DFT results

[vdW-DF] NbWSe2Te2 [#156], As_Se defect (next to 3 Nb), 25% As doping (remark: doubtful: the average over energy may be far from the value at the Fermi level itself, and can even change the other way): electronic density of states near the Fermi level (within about 0.4 eV) = 0.413 states/eV per atom
[DFT (PBE)] Sc3AlIn2N6 (100) [#12], 14.1 Å thick film: E_vac − E_VBM = 3.62 eV
[DFT (r2SCAN)] LiCoF4 [#14] (remark: not the ground state): mean atomic volume = 10.7 Å^3/atom [experiment: volume 10.61 Å³/atom (diffraction)]
[DFT (PBE)] zinc-blende CdO (remark: doubtful: it includes the strain energy of another functional's geometry): formation energy = -0.96 eV/atom [experiment: CdO (cubic, Fm-3m): formation enthalpy -254.6 kJ/mol (293 K)]
[DFT (PBE)] PtNiGe2 (010) [#26], 11.9 Å thick film: workfunction = 4.67 eV
[DFT-LDA] Al2In2BP5 (010) [#8], 3.8 Å thick film (remark: doubtful: it includes the strain energy of another functional's geometry): E_surf = 0.69 J/m2
[DFT-LDA] FeB (001) [#62], 7.9 Å thick film: mean NN distance = 1.889 angstrom, slab thickness d between the centres of the outermost atoms = 6.838 angstrom, minimum interatomic distance = 1.674 angstrom
[PBE0] tetragonal BaO2, Lu_Ba defect, 1 in every 8 substituted (remark: doubtful): calculated widest band gap in the vicinity of the Fermi level = 3.739 eV
[DFT (r2SCAN)] HfZrSe4 (11-20) [#166], 7.4 Å thick film: workfunction = 4.86 eV
[DFT (r2SCAN)] MnPtSb (110) [#216], 6.6 Å thick film: magnetic moment per atom = 1.36 Bohr magnetons per atom
[DFT (PBE)] LuScSbBi [#160]: electronic density of states near the Fermi level (within about 0.2 eV) = 0.177 states/eV per atom, mean carrier speed at the Fermi energy = 6.656 10⁵ m/s
[DFT (PBEsol)] NbTe4 (110) [#124], 9.2 Å thick film: mean NN distance = 2.819 angstrom, slab thickness d between the centres of the outermost atoms = 8.376 angstrom, minimum interatomic distance = 2.793 angstrom